Calculated properties

tetragonal Hg$_{2}$Mo$_{2}$NiIr$_{3}$ (space group I4mm)
functional: r2SCAN meta-GGA
mean density of states in a window of roughly ±0.4 eV centred on E$_{F}$: 0.568 states/eV per atom
shear modulus (VRH average): 80.39 GPa
aggregate Young's modulus Y (VRH): 213.9 GPa
HgMoIr$_{2}$–HgMoNi$_{2}$ mixing energy (P4/mmm endmembers as reference): -2.528 meV/atom
polycrystalline Poisson's ratio ν (Hill average): 0.331
isotropic aggregate V$_{P}$: 4.400 km/s

rhombohedral Au$_{3}$Cu (space group R$\bar{3}$m), (10$\bar{1}$0) slab, slab thickness = 8.2 Å
functional: r2SCAN meta-GGA
mean nearest-neighbour distance: 2.650 Å
distance between the top and bottom atomic planes of the slab: 7.809 Å
min. internuclear distance: 2.464 Å

orthorhombic dicalcium cuprate (Ca$_{2}$CuO$_{3}$) (space group Immm)
functional: DFT (PBEsol)
mean density of states in a window of roughly ±0.2 eV centred on E$_{F}$: 0.116 states/eV per atom

Sn5BiSb4 (space group Fmmm), In substituting for Sn (next to 1 Bi and 5 Sb), 1 in 15
functional: r2SCAN+SOC
mean density of states in a window of roughly ±0.4 eV centred on E$_{F}$: 0.489 states/eV per atom

rock-salt chromium nitride
functional: r2SCAN meta-GGA
remark: not the ground state
mean density of states in a window of roughly ±0.4 eV centred on E$_{F}$: 0.470 states/eV per atom
electron spin polarization in an energy window around E$_{F}$: 84.62 %
max. atomic spin moment m$_{s}$: 2.861 μ_B
experimental value: ordered moment = 2.4 μB (for Cr, in the orthorhombic phase below the Néel point, by neutron diffraction)

orthorhombic lanthanum scandate, Se$_\text{O}$ defect (4-fold site), 1 of 24 replaced
functional: HSE06 hybrid DFT
lattice parameter a: 5.755 Å
b: 8.394 Å
c lattice constant: 5.716 Å
average nearest-neighbor distance at the 4-coordinate dopant site: 2.672 Å
lattice volume change on a per-atom basis: 4.215 %

monoclinic AgAlSiTe$_{2}$Se$_{2}$ (space group C2)
functional: TASK
remark: doubtful
effective mass of electrons: 0.71 m_0

tetragonal Ru$_{2}$NiCuAl$_{4}$ (space group I4mm)
functional: DFT (PBEsol)
C$_{33}$: 217.7 GPa
C$_{44}$: 121.8 GPa
polycrystalline Poisson's ratio ν (Hill average): 0.295
isotropic aggregate V$_{P}$: 6.541 km/s
isotropic aggregate V$_{S}$: 3.525 km/s
Θ$_{D}$ (elastic): 501.3 K

rhombohedral ScCu$_{9}$Ga$_{2}$ (space group R$\bar{3}$m), In$_\text{Ga}$ defect, 1 of 8 replaced
functional: HSE06 hybrid DFT
mean density of states in a window of roughly ±0.4 eV centred on E$_{F}$: 0.395 states/eV per atom

orthorhombic MnCoB$_{2}$ (space group Pmc2$_{1}$), Cr$_\text{Mn}$ defect, x_Cr = 12.5%
functional: DFT (PBEsol)
lattice parameter a: 2.980 Å
b: 3.961 Å
c lattice constant: 5.298 Å
average nearest-neighbor distance at the 7-coordinate dopant site: 2.142 Å
lattice volume change on a per-atom basis: 0.067 %

hexagonal VSn$_{2}$ (space group P6$_{2}$22), (0001) slab, slab thickness = 12.1 Å
functional: DFT-LDA
remark: doubtful: it includes the strain energy of another functional's geometry
surface energy per unit area: 1.21 J/m^2

SrHfCu4Al2 (space group P-6m2), Co substituting for Cu (7-fold site), 1 in 16
functional: r2SCAN meta-GGA
mean density of states in a window of roughly ±0.4 eV centred on E$_{F}$: 0.508 states/eV per atom